Simulation summary

Q: What does HSE06+D3 give for scandium triiodide (R-3, no. 148) ((0001) plane strained biaxially by +3%, remaining dimensions unchanged) (remark: without LO-TO splitting)?
A: The highest phonon wavenumber at q = 0 (without LO–TO splitting) is 251 cm^-1.

Task: estimate the PET-MAD-S 1.6 (machine-learned potential) result for Cd2Zn2SeS3 (C2) (remark: without LO-TO splitting).
Answer: highest phonon wavenumber at q = 0 (without LO–TO splitting) 306 cm^-1

Task: estimate the PBEsol result for ordered Cs<sub>0.25</sub>K<sub>0.25</sub>Rb<sub>0.5</sub>MgP (I4mm, no. 107) ((100) plane strained biaxially by +2%, remaining dimensions unchanged) (remark: without LO-TO splitting).
Answer: highest phonon wavenumber at q = 0 (without LO–TO splitting) 326 cm^-1

Q: What does PET-OMAD-S (machine-learned potential) give for Ca4PBiBr2 (P2/m) (remark: without LO-TO splitting)?
A: The highest phonon wavenumber at q = 0 (without LO–TO splitting) is 250 cm^-1.

Task: estimate the PBEsol result for Na2CaSnSTe3 (Cm) (+2% biaxial strain in the (100) plane) (remark: without LO-TO splitting).
Answer: highest phonon wavenumber at q = 0 (without LO–TO splitting) 309 cm^-1

Q: What does PBEsol give for ordered Si<sub>0.5</sub>Ge<sub>0.5</sub> (Amm2, no. 38) (under +4.5% shear between [100] and [001]) (remark: without LO-TO splitting)?
A: The highest phonon wavenumber at q = 0 (without LO–TO splitting) is 474 cm^-1.
Measurements on Si0.5Ge0.5 (diamond-type random alloy, Fd-3m) find a highest zone-centre phonon of 490 cm⁻¹ (film, 300 K, Raman scattering).

Q: What does MACE-MPA-0 (machine-learned potential) give for ordered ZnW<sub>0.5</sub>Mo<sub>0.5</sub>N<sub>2</sub> (P-6m2, no. 187) (remark: without LO-TO splitting)?
A: The highest phonon wavenumber at q = 0 (without LO–TO splitting) is 576 cm^-1.

Q: What does HSE06 give for ordered In<sub>0.5</sub>Al<sub>0.5</sub>P<sub>0.25</sub>As<sub>0.75</sub> (P-4m2, no. 115) ((110) plane strained biaxially by +2%, remaining dimensions unchanged) (remark: without LO-TO splitting)?
A: The highest phonon wavenumber at q = 0 (without LO–TO splitting) is 365 cm^-1.